First-principles data

Formula	Space group	System	experiment	Theory	Remark	Result
ordered CdS<sub>0.5</sub>Se<sub>0.5</sub>	P3m1	-	-	HSE06 hybrid DFT	-	calculated minimum direct band gap 1.782 eV
KLaTi<sub>2</sub>O<sub>6</sub>	P4/mmm	-1.5% biaxial strain in the (100) plane	-	PET-OMat-S (machine-learned potential)	-	energy relative to the unstrained structure 6.290 meV atom⁻¹; average in-plane stress (σ<sub>xx</sub> + σ<sub>yy</sub>)/2 (tensile > 0) -5.668 GPa
cubic CaSiO<sub>3</sub> perovskite	-	-	-	DFT (PBEsol)	-	calculated minimum direct band gap 4.818 eV
Pb3SnO	Pm-3m	on the lattice of Ca3SnO	-	HSE06 hybrid DFT	-	calculated band gap 0.00 eV
ordered PbHg$_{3}$Se$_{0.5}$S$_{0.5}$Te$_{3}$	R3m	-	-	PET-OMat-S (machine-learned potential)	without LO-TO splitting	highest Γ-point phonon frequency 204 cm-1
Hf2TiVN4	P2/m	-0.8% biaxial strain in the (001) plane	-	MACE-MPA-0 (machine-learned potential)	-	energy relative to the unstrained structure 1.641 meV atom⁻¹; average in-plane stress (σ<sub>xx</sub> + σ<sub>yy</sub>)/2 (tensile > 0) -3.155 GPa
Na<sub>4</sub>CaTe<sub>2</sub>Cl<sub>2</sub>	I4/mmm	-	-	SevenNet-l3i5 (machine-learned potential)	-	softest optical mode frequency at q = 0 (negative if unstable) -33.54 cm-1
Sr<sub>5</sub>Cr<sub>2</sub>C<sub>6</sub>	R-3m	-	-	DFT (PBE)	-	unit-cell parameter a 5.744 Å; length of lattice vector c 27.75 Å
Cd<sub>3</sub>SeTe<sub>2</sub>	P3m1	-3.6% uniaxial strain along [0001]	-	DFT (PBEsol)	-	energy relative to the unstrained structure 6.715 meV atom⁻¹; axial stress under uniaxial loading (tensile positive) -1.773 GPa
Ba2TiSnO6	P4/mmm	-1% biaxial strain in the (001) plane	-	BLYP	-	energy relative to the unstrained structure 2.327 meV atom⁻¹; average in-plane stress (σ<sub>xx</sub> + σ<sub>yy</sub>)/2 (tensile > 0) -2.668 GPa
C	Fd-3m	-	smallest direct gap 7.3 eV (diamond, 298 K)	HSE06 hybrid DFT	-	calculated minimum direct band gap 7.000 eV
NaLiBa<sub>2</sub>Pd<sub>2</sub>H<sub>6</sub>	P-3m1	-	-	DFT (PBE)	-	unit-cell parameter a 5.970 Å; length of lattice vector c 6.024 Å; volumetric mass density 4.676 g cm⁻³; average distance from each atom to its closest neighbor 2.044 Å
Ta3NbCo8	R3m	-	-	r2SCAN+rVV10	-	calculated band gap 0.00 eV
ordered Ge<sub>0.75</sub>Si<sub>0.25</sub>	P3m1	-	-	DFT (PBEsol)	-	unit-cell parameter a 3.960 Å; length of lattice vector c 6.527 Å; volumetric mass density 4.609 g cm⁻³; average distance from each atom to its closest neighbor 2.423 Å; minimum first-shell distance around Ge 2.417 Å; longest Ge bond length in the first coordination shell 2.469 Å
Ta3Ru5B2	P4/mbm	-1.2% uniaxial strain along [110]	-	DFT (PBE)	-	unit-cell parameter a 9.411 Å
RhTe<sub>2</sub>	Pnnm	-0.5% uniaxial strain along [010]	-	DFT (PBEsol)	-	energy relative to the unstrained structure 0.257 meV atom⁻¹; axial stress under uniaxial loading (tensile positive) -0.637 GPa
In<sub>2</sub>S<sub>3</sub>	-	isolated sheet	-	PBE+D4	-	direction-averaged hole mass m<sub>h</sub> (harmonic mean) 0.525 mₑ
VMn	Pm-3m	-	-	DFT-LDA	-	bulk modulus K 282 GPa
C40 CrSi2	P6222	at 1.5 GPa	CrSi2 (P6422) at ambient pressure: volume 12.02 Å³/atom (diffraction)	r2SCAN meta-GGA	-	volume per atom 11.5 A^3/atom
PtNi<sub>3</sub>Ti<sub>2</sub>Si<sub>2</sub>	Pm	-1.2% uniaxial strain along [001]	-	DFT (PBE)	-	calculated band gap 0.00 eV
antifluorite K<sub>2</sub>ReBr<sub>6</sub>	-	-2% biaxial strain in the (111) plane	unstrained K2ReBr6 (Fm-3m): a = 10.445 Å (diffraction); unstrained K2ReBr6 (J1_1 type, Fm-3m): density 4.4 g/cm³ (X-ray density)	DFT (PBE)	not the ground state	unit-cell parameter a 10.56 Å; volumetric mass density 4.202 g cm⁻³; average distance from each atom to its closest neighbor 2.786 Å; minimum first-shell distance around K 3.691 Å; longest K bond length in the first coordination shell 3.808 Å; out-of-plane strain normal to (111) 1.412 %
Na<sub>2</sub>ZrWS<sub>4</sub>	P-6m2	+1.5% biaxial strain in the (11-20) plane	-	DFT (PBE)	-	density of electronic states g(E) within roughly 0.2 eV on either side of the Fermi level 0.705 states/eV per atom; energy relative to the unstrained structure 1.689 meV atom⁻¹; average in-plane stress (σ<sub>xx</sub> + σ<sub>yy</sub>)/2 (tensile > 0) 1.307 GPa
CdZn<sub>3</sub>S<sub>2</sub>Te<sub>2</sub>	Amm2	Imm2 order	-	PBE+D3(BJ)	-	volume per atom 25.3 A^3/atom
Si2N2O	Cmc21	+3% biaxial strain in the (001) plane, other dimensions held	-	HSE06@PBE	-	calculated minimum direct band gap 6.004 eV
Na<sub>6</sub>Sn<sub>2</sub>S<sub>7</sub>	C2/c	-1.5% biaxial strain in the (100) plane	-	DFT (PBE)	-	energy relative to the unstrained structure 1.084 meV atom⁻¹; average in-plane stress (σ<sub>xx</sub> + σ<sub>yy</sub>)/2 (tensile > 0) -0.451 GPa
Sn<sub>3</sub>TeSe<sub>5</sub>	P3m1	on the lattice of Pt3TeSe5	-	PBE+D3(BJ)	-	average distance from each atom to its closest neighbor 2.678 Å; avg. NN distance at the Sn site (6 neighbors) 2.687 Å
TiTaRu<sub>2</sub>	P4/mmm	+1.5% shear strain between [100] and [001]	-	DFT (PBEsol)	-	density of electronic states g(E) within roughly 0.2 eV on either side of the Fermi level 0.775 states/eV per atom; Fermi-surface average of v<sub>F</sub> 3.293 10⁵ m/s; energy relative to the unstrained structure 0.978 meV atom⁻¹; σ<sub>shear</sub> 1.426 GPa
Sb5GaN4As2	P31m	-	-	SevenNet-0 (machine-learned potential)	without LO-TO splitting	highest Γ-point phonon frequency 500 cm-1
cubic BaTiO<sub>3</sub>	Pm-3m	at 4 GPa	BaTiO3 (Pm-3m) at ambient pressure: volume 13.14 Å³/atom (298 K, diffraction)	PET-MAD-S 1.6 (machine-learned potential)	-	volume per atom 12.5 A^3/atom
GaAlNP	Cm	-0.8% biaxial strain in the (001) plane	-	MACE-MPA-0 (machine-learned potential)	-	volume per atom 15.2 A^3/atom
YAlO<sub>3</sub>	R32	-	YAlO3 (Pnma): size of the birefringence 0.017 (single crystal, at 589 nm); YAlO3 (orthorhombic distorted perovskite (Pbnm), Pnma): electronic permittivity 3.677 (single crystal, along a, 300 K, spectroscopic ellipsometry); YAlO3 (perovskite): refractive index 1.94 (emission peak 347 nm)	DFT (PBEsol)	-	softest optical mode frequency at q = 0 (negative if unstable) 124.7 cm-1; one-third of the trace of the high-frequency dielectric tensor 3.967; isotropically averaged refractive index n(λ → ∞) 1.992; Δn (n<sub>e</sub> − n<sub>o</sub>) -0.081
Ti<sub>2</sub>MoN<sub>3</sub>	Immm	-	-	MACE-MPA-0 (machine-learned potential)	without LO-TO splitting	highest Γ-point phonon frequency 488 cm-1